Relaxed structures from a DFT study of cubic BN (F-43m) with Mg on 3.12% of the B sites (2.7×10²¹ cm⁻³); periodic array of neutral dopants, at the undoped r2SCAN lattice

They can include metastable forms, forms that only their symmetry keeps from distorting, and reference structures, such as a clean host or a free molecule. Many lattices were held, and may come from another functional.

A doped cell (31 B, 1 Mg and 32 N atoms, net moment 0.9 μB), relaxed in r2SCAN on the undoped crystal's lattice:
64
Lattice="7.2194 0 0 0 7.2194 0 0 0 7.2194" pbc="T T T"
B 1.826 1.83 0.023
B 5.388 5.392 0.023
N 4.509 0.902 0.899
N 2.73 2.734 0.905
N 6.317 2.709 0.899
N 0.898 4.512 0.898
N 4.485 4.489 0.905
N 2.706 6.32 0.898
N 1.049 1.053 1.05
N 6.165 6.169 1.05
B 1.826 0.027 1.827
B 0.023 1.83 1.827
B 3.615 1.809 1.806
B 1.806 3.618 1.806
B 5.409 3.604 1.806
B 3.6 5.413 1.806
B 7.192 5.392 1.827
B 5.389 7.196 1.827
N 2.73 0.909 2.73
N 6.317 0.902 2.707
N 0.905 2.734 2.73
N 4.51 2.708 2.705
N 2.705 4.514 2.705
N 6.31 4.488 2.73
N 0.899 6.32 2.706
N 4.485 6.313 2.731
B 3.607 0.001 3.608
B 7.217 0.001 3.608
B 1.806 1.809 3.615
B 5.409 1.809 3.601
B 3.608 3.611 3.608
B 7.217 3.611 3.608
B 1.806 5.413 3.6
B 5.41 5.413 3.615
N 0.899 0.902 4.509
N 4.485 0.909 4.485
N 2.705 2.708 4.51
N 6.309 2.733 4.485
N 0.905 4.488 4.485
N 4.51 4.513 4.511
N 2.73 6.313 4.485
N 6.317 6.32 4.509
B 5.389 0.026 5.389
B 3.6 1.809 5.41
B 7.192 1.83 5.389
B 1.806 3.603 5.41
B 5.41 3.618 5.41
B 0.024 5.392 5.389
B 3.615 5.413 5.409
B 1.826 7.195 5.389
N 6.166 1.052 6.166
N 1.05 6.169 6.166
N 2.706 0.902 6.317
N 0.898 2.709 6.317
N 4.485 2.733 6.31
N 2.73 4.488 6.31
N 6.317 4.512 6.317
N 4.509 6.32 6.317
B 3.607 0.001 7.217
Mg 7.218 0 7.218
B 5.389 1.83 7.192
B 3.607 3.611 7.217
B 7.217 3.611 7.217
B 1.827 5.392 7.192
